{"formula": "Y2Zn17", "sg": "R-3m", "xc": "DFT-r2SCAN", "volume [Å³/atom]": 15, "expt.": "volume = 16.07 Å³/atom (diffraction)"}
{"formula": "Cr8Rh", "sg": "I4/mmm", "xc": "Meep, on r2SCAN", "contrast of the mask's dense lines [%]": 92.2, "mask's difference in best focus between two pitches [nm]": 14.9}
{"formula": "(10-12) GdZnGa surface", "sg": "P63/mmc", "xc": "DFT-r2SCAN", "surface energy [J/m2]": 1.2}
{"formula": "YAg3Se3", "sg": "P-31m", "xc": "DFT-HSE06", "static permittivity": 16}